First-principles data

1. orthorhombic Bi1 K1 Na1 Nb1 O6 in No. 47: SevenNet-l3i5 (machine-learned potential) lowest zone-center optical phonon frequency (negative if imaginary) -218.9 cm-1
2. columbite TiO$_2$: GGA-PBEsol lowest zone-center optical phonon frequency (negative if imaginary) 147.0 cm-1, ⟨ε$_∞$⟩ 7.512, directionally averaged long-wavelength refractive index 2.741 [lab value: TiO2 (P42/mnm): electronic permittivity = 6.34 (average over crystal directions); TiO2 (anatase, I41/amd): refractive index = 2.55 (in air)]
3. trigonal ordered Si$_{0.5}$Ge$_{0.5}$ in No. 156, [1$\bar{1}$00] axis strained uniaxially by -1%: GGA-PBE lowest zone-center optical phonon frequency (negative if imaginary) 61.24 cm-1
4. rutile MgF$_2$ in No. 136, rutile-type starting structure: DFT-LDA lowest zone-center optical phonon frequency (negative if imaginary) 75.09 cm-1, ⟨ε$_∞$⟩ 2.012, directionally averaged long-wavelength refractive index 1.419, optical birefringence (extraordinary minus ordinary) 0.012 [lab value: electronic permittivity = 1.9 (rutile), refractive index = 1.38 (approximate), size of the birefringence = 0.012 (single crystal, at 589.3 nm)]
5. trigonal La1 O3 Y1 in No. 156, with the lattice vectors of LaScO$_3$: GGA-PBE lowest zone-center optical phonon frequency (negative if imaginary) 124.2 cm-1
6. rhombohedral Al1 In1 O3 in No. 167, with the lattice vectors of YAlO$_3$: MACE-MPA-0 (machine-learned potential) lowest zone-center optical phonon frequency (negative if imaginary) -136.9 cm-1
7. tetragonal F2 Lu1 N2 Sb1 in No. 115: PET-MAD-S 1.6 (machine-learned potential) lowest zone-center optical phonon frequency (negative if imaginary) 93.31 cm-1
8. MgGeO3 in R32: GGA-PBE lowest zone-center optical phonon frequency (negative if imaginary) 201.5 cm-1, ⟨ε$_∞$⟩ 3.867, directionally averaged long-wavelength refractive index 1.966, optical birefringence (extraordinary minus ordinary) 0.043 [lab value: MgGeO3 (phase not stated): refractive index = 1.755 (at 589 nm, middle principal value)]
9. cubic ordered Sc$_{0.75}$In$_{0.25}$N in No. 221, -1.6% isotropic strain within the (001) plane: GGA-PBE lowest zone-center optical phonon frequency (negative if imaginary) 149.3 cm-1
10. AlBN2 in Pmc21: GGA-PBEsol lowest zone-center optical phonon frequency (negative if imaginary) 251.3 cm-1, ⟨ε$_∞$⟩ 4.837, directionally averaged long-wavelength refractive index 2.199
11. cubic Ca1 Li1 Zn2 in No. 216: MACE-MPA-0 (machine-learned potential) lowest zone-center optical phonon frequency (negative if imaginary) 99.50 cm-1
12. orthorhombic Si1 Ti1 in No. 65, [100] axis strained uniaxially by -1%: DFT-LDA lowest zone-center optical phonon frequency (negative if imaginary) 128.9 cm-1